{"compound": "BaIr2Sb2", "space_group": "I4/mmm", "method": "SCAN+rVV10", "formation energy [eV per atom]": -0.5}
{"compound": "Ag₃AlGa₂S₆", "space_group": "P31m", "method": "HSE06 hybrid DFT", "highest zone-centre vibration of the computed cell [cm⁻¹]": 390.3, "energy of mixing from AgAlS2 and AgGaS2 in the P3m1 structure [meV/atom]": 1.128}
{"compound": "pyrochlore Lu₂Ti₂O₇", "space_group": "Fd-3m", "system": "-0.5% [001] uniaxial strain", "method": "mBEEF", "calculated smallest direct gap [eV]": 3.156}
{"compound": "Ni₂Al", "space_group": "Cmc2₁", "method": "DFT (PBEsol)", "volume [Å³ per atom]": 12}
{"compound": "AlNbO₄", "space_group": "F-43m", "method": "BEEF-vdW", "bulk modulus [GPa]": 92}
{"compound": "YMgLaAg", "space_group": "F-43m", "method": "r2SCAN meta-GGA", "formation energy [eV per atom]": -0.1}
{"compound": "Hf₂ZrTiS₄Se₄", "space_group": "C2/m", "method": "r²SCAN+D3(BJ)", "remark": "doubtful", "mean electron effective mass [electron masses]": 0.50}
{"compound": "Ca₄BiTe₂Br", "space_group": "I4/mmm", "system": "external pressure of 1 GPa", "method": "DFT (PBEsol)", "remark": "without LO-TO splitting", "highest zone-center phonon frequency [cm⁻¹]": 191}
{"compound": "BaV₂PdO₈", "space_group": "P-3", "method": "vdW-DF2", "elastic Debye temperature [K]": 343.3}
{"compound": "Sn₂O₃", "space_group": "R-3", "system": "under biaxial strain of +1.2% in the (0001) plane", "method": "r²SCAN+rVV10", "calculated band gap [eV]": 2.7}
{"compound": "CuSc2O", "space_group": "R3m", "system": "+3% biaxial strain in the (0001) plane, other dimensions held", "method": "DFT (PBEsol)", "calculated band gap [eV]": 0.0}
{"compound": "Sc₂ZnAl₃", "space_group": "R-3m", "method": "HSE06 hybrid DFT", "density of states within about 0.2 eV of the Fermi level [states/eV per atom]": 0.543}
{"compound": "Co9CuPd2", "space_group": "Immm", "method": "GAM", "volume [Å³ per atom]": 12}
{"compound": "AgCu2PS4", "space_group": "Pmn21", "system": "-0.8% biaxial strain in the (001) plane", "method": "r2SCAN meta-GGA", "energy relative to the unstrained cell [meV/atom]": 1.013, "mean in-plane stress, positive in tension [GPa]": -1.104}
{"compound": "BaSrLaRuO₆", "space_group": "R3", "system": "-1.5% [11-20] uniaxial strain", "method": "DFT (PBEsol)", "remark": "not the ground state", "largest spin moment on one atom [μB]": 1.667, "energy relative to the unstrained cell [meV/atom]": 0.431, "uniaxial stress, positive in tension [GPa]": 0.099}
{"compound": "Ce₂AuZnSi₂", "space_group": "P-6m2", "method": "DFT (PBEsol)", "remark": "doubtful", "density of states within about 0.2 eV of the Fermi level [states/eV per atom]": 2.648}
{"compound": "Co₂C", "space_group": "Pnnm", "experiment": "formation enthalpy = 16.8 kJ/mol, or 0.058 eV/atom (298 K)", "method": "MACE-MPA-0 (machine-learned potential)", "formation energy [eV per atom]": 0.1}
{"compound": "TiAlB4", "space_group": "P6/mmm", "system": "1 + 1 superlattice", "method": "DFT (PBEsol)", "density of states within about 0.4 eV of the Fermi level [states/eV per atom]": 0.236, "shear modulus (Hill average) [GPa]": 161.3, "Young's modulus (Hill average) [GPa]": 389.6, "elastic constant C11 [GPa]": 622.0, "elastic constant C12 [GPa]": 82.93, "elastic constant C13 [GPa]": 53.95}
{"compound": "Mg₆TiNb₂Pb₃", "space_group": "C2/m", "method": "r2SCAN meta-GGA", "volume [Å³ per atom]": 20}
{"compound": "Ta₂Nb₂Pt", "space_group": "Cm", "system": "+3.6% [010] uniaxial strain", "method": "r2SCAN meta-GGA", "lowest optical phonon at the zone centre (negative if imaginary) [cm⁻¹]": 92.82}
{"compound": "wurtzite ZnSe", "space_group": "P6₃mc", "system": "+3% strain along the [1-100] axis, no transverse cell relaxation", "experiment": "unstrained ZnSe (wurtzite, P63mc): band gap = 2.83 eV", "method": "HSEsol", "calculated smallest direct gap [eV]": 2.150}
{"compound": "Pb₆S₂Se₃Te", "space_group": "P2/m", "method": "r2SCAN meta-GGA", "remark": "without LO-TO splitting", "highest zone-center phonon frequency [cm⁻¹]": 205}
{"compound": "In₂AlGaS₄", "space_group": "C2", "method": "WC", "mean electron effective mass [electron masses]": 0.24}
{"compound": "KSr₂AsO", "space_group": "P4/mmm", "method": "SevenNet-l3i5+D3(BJ) (machine-learned potential)", "shear modulus (Hill average) [GPa]": 27.16, "Young's modulus (Hill average) [GPa]": 68.05, "elastic constant C11 [GPa]": 83.81, "elastic constant C12 [GPa]": 31.52, "elastic constant C13 [GPa]": 17.53, "elastic constant C33 [GPa]": 112.8}
{"compound": "ZrO₂", "space_group": "C2/m", "experiment": "ZrO2 (monoclinic, P21/c): smallest direct gap = 5.3 eV (electron energy loss spectroscopy)", "method": "HSE06 hybrid DFT", "calculated smallest direct gap [eV]": 6.167}
{"compound": "BaPdCuGa", "space_group": "R3m", "method": "PET-OMAD-S (machine-learned potential)", "elastic constant C44 [GPa]": 8.70, "Poisson's ratio (Hill average)": 0.354, "longitudinal speed of sound in a polycrystal [km/s]": 3.331, "transverse speed of sound in a polycrystal [km/s]": 1.581, "elastic Debye temperature [K]": 187.2}
{"compound": "LuHBr₂", "space_group": "P6₃/mmc", "method": "HSE06+D3", "remark": "without LO-TO splitting", "highest zone-center phonon frequency [cm⁻¹]": 1173}
{"compound": "Zr4C3N", "space_group": "Pm-3m", "method": "r2SCAN meta-GGA", "density [g/cm³]": 6.722, "mean distance to the nearest neighbour [Å]": 2.340, "lattice constant a [Å]": 4.680, "mean distance from the Zr site to its 6 nearest neighbours [Å]": 2.340}
{"compound": "YInAl₂N₄", "space_group": "I-4", "system": "under biaxial strain of +3% in the (001) plane", "method": "HSE06 hybrid DFT", "calculated band gap [eV]": 2.9}
{"compound": "ordered MgS₀.₂₅Se₀.₇₅", "space_group": "Pm-3m", "system": "+1.6% strain along the [110] axis, no transverse cell relaxation", "method": "DSH", "calculated smallest direct gap [eV]": 2.965}
{"compound": "La4HfZr3Ge4", "space_group": "C2/m", "method": "r2SCAN meta-GGA", "volume [Å³ per atom]": 25}
{"compound": "GeSe₂O₆", "space_group": "P2₁/c", "system": "under biaxial strain of +0.5% in the (100) plane", "experiment": "unstrained GeSe2O6 (α, monoclinic, P21/c): density = 4.336 g/cm³ (single crystal, X-ray density from lattice parameters)", "method": "r2SCAN meta-GGA", "lattice constant a [Å]": 5.066, "lattice constant b [Å]": 6.913, "lattice constant c [Å]": 8.875, "density [g/cm³]": 4.221, "mean distance to the nearest neighbour [Å]": 1.735, "shortest distance from O to its first shell of neighbours [Å]": 1.710}